hexagonal Fe3Sn: theory against experiment

Lattice constant a. Experiment gives 5.46 Å (hP8) and 5.462 Å (powder X-ray diffraction). Calculations give 5.484 Å with r2SCAN and 5.467 Å with PBE.